| Crystal | Space group | Theory | Theoretical band-gap energy [eV] | expt. |
|---|---|---|---|---|
| Ac₃NS₃ | P6₃/m, #176 | hybrid DFT (HSE06) | 2.52 | - |
| VCoB₈ | P2₁/c, #14 | DFT (PBE) | 0.00 | - |
| RbBaSb | F-43m, #216 | r²SCAN+rVV10 | 1.36 | - |
| ScSn₂NbO₆ | R3, #146 | hybrid DFT (HSE06) | 2.25 | - |
| TiTe2 | R-3m | r²SCAN+D4 | 0.00 | TiTe2 (P-3m1): band gap 0 eV (metallic, no gap) |
| NaSbSe2 | P21/c | DD-r²SCANH with spin-orbit coupling | 1.21 | NaSbSe2 (Fm-3m): band gap 1.3 eV (298 K, approximate) |
| HgCdS2 | P3m1 | hybrid DFT (HSE06) | 1.18 | - |
| Mo₂(SO₄)₃ | R-3, #148 | DFT (r2SCAN) | 2.71 | - |
| BiScO2Cl2 | P4mm | hybrid DFT (HSE06) | 4.10 | - |
| LiBeAlF₆ | P312, #149 | DFT (r2SCAN) | 9.33 | - |
| Rb₂LiRhBr₆ | P-3m1, #164 | r²SCAN+rVV10 | 1.66 | - |
| K2CoI4 | I-42m | DFT (r2SCAN) | 2.03 | - |
| PtBr₂ | C2/m, #12 | hybrid DFT (HSE06) | 1.85 | - |
| AgInI₂ | I4/mcm, #140 | hybrid DFT (HSE06) | 1.09 | - |
| Li₂CO₃ | P4₂mc, #105 | hybrid DFT (HSE06) | 6.86 | Li2CO3 (C2/c): optical gap 7.5 eV (roughly, between 7.1 and 7.6 eV by the onset's assumed shape, at 295 K, by reflection electron energy loss spectroscopy) |
| KZnBi | P6₃/mmc, #194 | hybrid DFT (HSE06) | 0.00 | - |
| Mg₂SeS | R-3m, #166 | an optimally tuned hybrid with spin-orbit coupling | 3.51 | - |
| LiNiF₃ | Pnma, #62 | hybrid DFT (HSE06) | 6.24 | - |
| FePdCl₆ | C2, #5 | r²SCAN+U+rVV10 | 0.57 | - |
| Tl₃Fe₂Cl₉ | P-3m1, #164 | PBE+U | 1.76 | - |
| FeVO₃(OH) | Pmn2₁, #31 | r²SCAN+U | 0.50 | - |
| YThTeBr₅ | Pm, #6 | rev-vdW-DF2 | 1.79 | - |
| Hf₅ZnTe₂ | I4/mcm, #140 | r²SCAN+rVV10 | 0.00 | - |
| K₂NaBiO₄ | P2/c, #13 | DFT (PBE) | 1.01 | - |